Calculated properties

Q: What does DFT-PBE give for Ti2CoNiGe2 (space group Pmn21) (-1.2% biaxial strain in the (001) plane)?
A: The length of lattice vector a is 3.720 angstrom, the unit cell dimension b is 6.180 angstrom, the unit-cell parameter c is 7.187 angstrom, the density is 7.209 g/cm^3, the average nearest-neighbor distance ⟨d_NN⟩ is 2.440 angstrom and the minimum first-shell distance around Co is 2.354 angstrom.

Q: What does RPBE give for β-Si3N4 (space group P63/m) (-0.8% biaxial strain in the (10-10) plane)?
A: The average volume per atom is 10.7 Å³ per atom.
When unstrained Si3N4 (P63/m) is measured, the volume is 10.39 Å³/atom (200 K, diffraction).

Q: What does DFT-PBEsol give for Y2InN3 (space group P-3m1) (at 10 GPa) (remark: without LO-TO splitting)?
A: The highest-frequency Γ mode without LO–TO splitting is 594 1/cm.

Q: What does DFT-r2SCAN give for CsZnAs3O6 (space group R3) (remark: doubtful)?
A: The hole conductivity effective mass (directional harmonic mean) is 1.307 mₑ.

Task: estimate the SevenNet-0 (machine-learned potential) result for monoclinic K-Ag-Au-Bi compound K4AgAuBi2 (space group C2/m, monoclinic) (-0.5% biaxial strain in the (100) plane).
Answer: elastic strain energy 0.125 meV/atom and mean biaxial stress (tension positive) -0.112 GPa

Task: estimate the SCAN result for tetragonal Mn-Co-Ni compound Mn2Co3Ni3 (space group P4mm, tetragonal).
Answer: net spin moment 1.79 Bohr magnetons per atom

Q: What does PBE0 give for tetragonal GeO4Ti (space group P-42_1m, tetragonal) (-2.25% biaxial strain in the (001) plane, other dimensions held)?
A: The theoretical E_g is 4.03 eV.

Q: What does DFT-PBEsol give for CaCu5-type Cu5La?
A: The DOS(E_F) is 0.640 states/eV per atom.

Task: estimate the MACE-MPA-0 (machine-learned potential) result for monoclinic tungsten manganese cobalt phosphide W3MnCo4P4 (space group Pm, monoclinic) (-0.8% biaxial strain in the (010) plane).
Answer: average volume per atom 11.7 Å³ per atom

Q: What does DFT-PBEsol give for trigonal Ge5Si7 (space group P3m1, trigonal)?
A: The theoretical minimum direct band gap is 0.461 eV.

Q: What does r2SCAN+rVV10 give for PbHgI4 (space group R-3m)?
A: The E_f is -0.78 eV per atom.

Task: estimate the DFT-PBE result for monoclinic Ga3NSb2 (space group Cc, monoclinic) (remark: doubtful).
Answer: mean density of states in a window of roughly ±0.4 eV centred on E_F 0.065 states/eV per atom